DFT results

Within hybrid DFT (HSE06), r-BN (space group R3m) (+1.5% biaxial strain in the (0001) plane, other dimensions held) is found to have a computed band gap of 5.30 eV. In experiments on unstrained BN (3-layer polytype, R3m), the optical gap is 5.95 eV (8 K, micro-photoluminescence). SrScS2Cl (space group C2/m) was studied in r²SCAN+SOC (remark: doubtful: it includes the strain energy of another functional's geometry), where its formation energy equals -2.29 eV/atom. Within hybrid DFT (HSE06), NiAu2Zn (space group I-4m2) is found to have a formation energy of -0.10 eV/atom. Within DFT (r2SCAN), Ca2ZnF6 (space group P-3m1) is found to have a static dielectric constant of 89.6. Within hybrid DFT (HSE06), AlBAs2 (space group P-4m2) (-2% biaxial strain in the (100) plane) is found to have a computed smallest direct gap of 0.965 eV. Within hybrid DFT (HSE06), Ru2Al3 (space group I4/mmm) is found to have a computed band gap of 0.00 eV. Within PBEsol+DMFT, TiNb2CN2 (space group P3m1) is found to have a largest lasting moment of a d shell in the paramagnet of 0.174 μB, a largest instantaneous moment of a d shell of 1.630 μB and a mass enhancement of the quasiparticles of 1.159. Within hybrid DFT (HSE06), TiRh2Zn (space group Pmmm) is found to have a lowest optical phonon at the zone centre (negative if imaginary) of 140.9 cm⁻¹. Pd2CuAl (space group P4/mmm) was studied in r²SCAN+rVV10, where its formation energy equals -0.62 eV/atom. ZrNbAl2Ga2 (space group Imm2) was studied in hybrid DFT (HSE06), where its longitudinal speed of sound in a polycrystal equals 6.362 km/s, its transverse speed of sound in a polycrystal equals 3.795 km/s and its elastic Debye temperature equals 493.5 K. Within PET-OMAD-S+D3(BJ) (machine-learned potential), InBrI2 (space group Cm) is found to have a volume of 36.3 Å³/atom. SbS2 (space group C2/m) (+1% biaxial strain in the (001) plane, other dimensions held) was studied in HSE06+D3(BJ), where its lowest optical phonon at the zone centre (negative if imaginary) equals 15.22 cm⁻¹. Within r²SCAN+D3(BJ), Na2InBiI6 (space group R3) is found to have a formation energy of -1.10 eV/atom. MoNiAl2 (space group Fm-3m) (+2% biaxial strain in the (001) plane) was studied in EAM (force field), where its energy relative to the unstrained cell equals -3.845 meV/atom and its mean in-plane stress, positive in tension equals -1.533 GPa. Sc3NiAu2 (space group P4/mmm) was studied in DFT (r2SCAN), where its volume equals 18.1 Å³/atom. VRuP (space group F-43m) was studied in M08-HX, where its computed band gap equals 3.43 eV. Within DFT (PBEsol), Sn7Ge6PbSi2 (space group Pm) is found to have a formation energy of 0.11 eV/atom. CdHgSe2 (space group Cm) (+1.5% biaxial strain in the (001) plane, other dimensions held) was studied in PBEsol+D3(BJ), where its computed band gap equals 0.00 eV. NaYOsH6 (space group F-43m) (at 4 GPa) was studied in hybrid DFT (HSE06), where its computed smallest direct gap equals 4.240 eV. Within DFT (PBEsol), Cu2MgGeTe4 (space group I-4) is found to have a lowest optical phonon at the zone centre (negative if imaginary) of 48.56 cm⁻¹. KLiO (space group Cmce) (strained +2.25% in shear between [100] and [010]) was studied in DFT (PBEsol), where its mean electronic relative permittivity equals 3.087 and its long-wavelength refractive index (mean over directions) equals 1.757. Within PET-OMat-S (machine-learned potential), Sn3Pb3Si2 (space group P3m1) (-0.5% isotropic strain within the (0001) plane) is found to have a volume of 34.3 Å³/atom. Ag2B2TeS2Se (space group C2) was studied in hybrid DFT (HSE06), where its computed band gap equals 1.94 eV. Within MS0, CuS2 (space group Pnnm) is found to have a density of states within about 0.2 eV of the Fermi level of 0.436 states/eV per atom. LaZr2Ga2 (space group I4/mmm) was studied in DFT (PBEsol), where its computed band gap equals 0.00 eV. Within r²SCAN+D3(BJ), 2H-WS2 ([11-20] axis strained uniaxially by +2.25%) is found to have a volume of 18.2 Å³/atom. In experiments on unstrained WS2 (P63/mmc), the volume is 17.68 Å³/atom (diffraction). PbCd3Se3Te (space group Pmm2) (-3% isotropic strain within the (010) plane) was studied in r²SCAN+rVV10, where its volume equals 31.8 Å³/atom. Within DFT-LDA, CdHg2ZnS4 (space group Cm) ([100] axis strained uniaxially by -1%) is found to have a volume of 23.1 Å³/atom. Within DFT (PBEsol), KCdSbCl6 (space group P312) (-2% isotropic strain within the (0001) plane) is found to have a lowest optical phonon at the zone centre (negative if imaginary) of 33.22 cm⁻¹, a mean electronic relative permittivity of 3.270, a long-wavelength refractive index (mean over directions) of 1.808 and a birefringence (extraordinary less ordinary index) of -0.189. Fe5Ni (space group P4/mmm) ([001] axis strained uniaxially by -1.5%) was studied in PBEsol+DMFT (remark: not the ground state), where its largest lasting moment of a d shell in the paramagnet equals 1.881 μB, its largest instantaneous moment of a d shell equals 2.424 μB and its mass enhancement of the quasiparticles equals 4.146. Within DFT (PBEsol), In3BSb4 (space group I-42m) (remark: without LO-TO splitting) is found to have a highest zone-center phonon of 509 cm-1. CoCu5 (space group P4/mmm) ([001] axis strained uniaxially by +2.25%) was studied in MEAM (force field), where its volume equals 11.8 Å³/atom.